According to PBEsol, SrGa₂O₄ (strontium gallium oxide) (Fd3̄m) has a formation energy per atom of -2.1 eV/atom.
According to mBJ, ScInGa₂N₄ (scandium indium gallium nitride) (Cm) has a theoretical band gap of 2.5 eV.
According to N12, intermetallic LaIrIn₃ (I4mm) (remark: without LO-TO splitting) has a maximum zone-center phonon frequency (no LO-TO splitting) of 193 cm^-1.
According to LDA, ZrTe₂ (zirconium telluride) (R3̄m) (at 3 GPa) has a minimum optical phonon frequency ω_min at the Γ point (imaginary modes negative) of 104.3 cm^-1.
According to LDA, ordered Ga₀.₁₂₅Al₀.₈₇₅As (P3m1) (remark: doubtful: it includes the strain energy of another functional's geometry) has a formation energy per atom of -0.5 eV/atom.
At the MACE-MPA-0 (machine-learned potential) level, AgZn₃InTe₅ (silver zinc indium telluride) (P1) shows a V/N of 32 Å3/atom.
According to HSE06, InGaAl₂P₄ (indium gallium aluminum phosphide) (I4̄) has a theoretical minimum direct band gap of 2.347 eV.
At the r2SCAN level, SbNO (Cc) (-0.5% biaxial strain in the (001) plane) shows a length of lattice vector a of 7.801 Å, a lattice parameter b of 7.801 Å, a c lattice constant of 5.288 Å, a ρ of 4.171 g/cc, a mean nearest-neighbor separation of 1.931 Å and a distance from antimony to the closest atom in its first coordination shell of 1.926 Å.
At the HSE06 level, intermetallic BaYIn₂ (P4/mmm) shows a V/N of 32 Å3/atom.
At the MACE-MPA-0 (machine-learned potential) level, Bi₂Ba₅OTe (P4/mmm) shows a bulk modulus B of 30 GPa.
At the r2SCAN level, ordered HgSe₀.₅S₀.₅ (Cmmm) shows a formation energy per atom of -0.2 eV/atom.
At the PBEsol level, Na₃SeF (Pm3̄m) shows a formation energy per atom of -1.7 eV/atom.
According to PET-OMAD-S (machine-learned potential), AgAlSe₂ (silver aluminum selenide) (P4̄m2) (-0.75% biaxial strain in the (001) plane) has an E(ε) − E(0) of 0.441 meV atom⁻¹ and a mean in-plane stress σ_∥ (positive = tensile) of -0.394 GPa.
According to r2SCAN+rVV10, intermetallic Ni₂AgCuIn₂ (P3m1) has a V/N of 15 Å3/atom.
At the PBEsol level, intermetallic ZrTaIr₂ (Pm) shows an isotropic Poisson ratio (VRH) of 0.368, an isotropic aggregate V_P of 4.517 km/s, a transverse sound velocity v_t of the polycrystalline aggregate of 2.065 km/s and an elastic-constant Debye temperature T_D of 269.8 K.
At the PBEsol level, TaNbSi (tantalum niobium silicide) (Fmmm) shows a minimum optical phonon frequency ω_min at the Γ point (imaginary modes negative) of 111.5 cm^-1, an electron-phonon coupling constant λ of 0.326 and a mean free path l_e of conduction electrons at 300 K of 5.004 nm.
According to HSE06, NiCuTe (nickel copper telluride) (F4̄3m) (-2% biaxial strain in the (001) plane) has a theoretical band gap of 0.0 eV.
According to WC, Ta3As (Pm-3n) (on the lattice of V3As) has a theoretical band gap of 0.0 eV.
According to HSE06+D3(BJ), NbCdBr₄ (niobium cadmium bromide) (C2/m) has a V/N of 26 Å3/atom.
At the PET-OMAD-S (machine-learned potential) level, Y₃AlN (yttrium aluminum nitride) (Pm3̄m) shows an isotropic aggregate V_P of 6.098 km/s, a transverse sound velocity v_t of the polycrystalline aggregate of 3.766 km/s and an elastic-constant Debye temperature T_D of 447.2 K.
At the r2SCAN+rVV10 level, Cd3Zn2Te5 (I-4m2) shows an electron effective mass of 0.10 mₑ.
According to r2SCAN+D3(BJ), Sn₃HfS₃Se₅ (P3m1) (+1.5% uniaxial strain along [11-20]) has a mean strain normal to the load axis of -0.387 %.
According to MACE-MPA-0+D3(BJ) (machine-learned potential), BiYO₂I₂ (P4mm) (+3% biaxial strain in the (001) plane, other dimensions held) has an E(ε) − E(0) of 18.61 meV atom⁻¹ and a mean in-plane stress σ_∥ (positive = tensile) of 3.872 GPa.
At the SevenNet-0 (machine-learned potential) level, Sr₂CuO₃ (strontium copper oxide) (Immm) (+2.4% biaxial strain in the (001) plane) shows a V/N of 15 Å3/atom. In the lab, unstrained Sr2CuO3 (Immm) shows a volume of 14.54 Å³/atom (diffraction).